Simulation summary

| Formula | Space group | Case | Functional | Remark | Result | lab value |
|---|---|---|---|---|---|---|
| α-Y₂TiO₅ | - | - | r2SCAN meta-GGA | - | minimum anti-site pair energy 2.92 eV | - |
| monoclinic La₁₂Sb₃PO₂₈ | C2/m, no. 12 | - | r2SCANh | - | mean atomic volume 14.6 Å³ per atom | - |
| tetragonal Y-Pd-Ga compound YPd₅Ga₂ | I4/mmm, no. 139 | - | r2SCAN meta-GGA | - | density 9.96 g/cc; energy relative to competing phases 10 meV atom⁻¹; atomization energy per atom 4.58 eV/atom; total DOS at the Fermi energy 0.24 per eV per atom | - |
| orthorhombic platinum silicide | Pnma, no. 62 | (111) surface | r2SCAN meta-GGA | - | vacuum work function 5.14 eV | PtSi (Pnma): work function 5.4 eV (300 K) |
| rhombohedral scandium titanium tantalum boride (Sc₈Ti₉TaB₃₆) | R3̄m, no. 166 | - | r2SCAN meta-GGA | - | bulk modulus 233 GPa | - |
| monoclinic lead titanium oxide (Pb₃TiO₅) | P2₁, no. 4 | - | r2SCAN+rVV10 | - | E_f -1.97 eV/atom | - |
| rhombohedral Ca-Pt-Ga compound Ca₂Pt₃Ga | R3̄m, no. 166 | - | r2SCAN meta-GGA | - | magnetization M 0.00 μB/atom | - |
| monoclinic sodium lanthanum iridium oxide (NaLa₂IrO₆) | P2₁/c, no. 14 | - | r2SCAN meta-GGA | the magnetic order is undecided | magnetization M 0.20 μB/atom | - |
| orthorhombic lanthanum rhodium antimonide (La₂Rh₄Sb₃) | Cmce, no. 64 | (111) surface | RPBE | - | DFT (RPBE) adsorption energy for O* -1.46 eV; DFT (RPBE) adsorption energy for N* 0.28 eV; ΔE_N* − ΔE_O* (RPBE) 1.742 eV | - |
| hexagonal rubidium yttrium selenide (RbYSe₂) | P6₃/mmc, no. 194 | - | r2SCAN meta-GGA | - | E_f -2.03 eV/atom | - |
| monoclinic calcium magnesium tungstate (Ca₂MgWO₆) | P2₁/c, no. 14 | - | r2SCAN meta-GGA | - | density 5.52 g/cc; energy relative to competing phases -22 meV atom⁻¹; atomization energy per atom 6.10 eV/atom | - |
| trigonal InGaSeS | P3̄m1, no. 164 | - | QSGW with the vertex | - | vertex-corrected QSGW band gap 2.20 eV; minimum vertical gap Eg,dir at the vertex-corrected QSGW level 2.20 eV | - |
| alpha-zinc orthovanadate | - | - | HSE06 hybrid DFT | - | computed band-gap energy 4.51 eV | band gap 2.96 eV (powder, UV-vis absorption edge with integrating sphere) |
| Ag2PbHgSe3S | Cm | - | r2SCAN+rVV10 | - | magnetization M 0.00 μB/atom | - |
| wurtzite lithium chloride | - | - | HSE06+D3 | - | E_f -2.07 eV/atom | LiCl (Fm-3m): formation enthalpy -408.5 kJ/mol (compiled standard enthalpy) |
| triclinic Ho₂CuSi₄O₁₂ | P1̄, no. 2 | - | r2SCAN meta-GGA | - | mean atomic volume 12.1 Å³ per atom | - |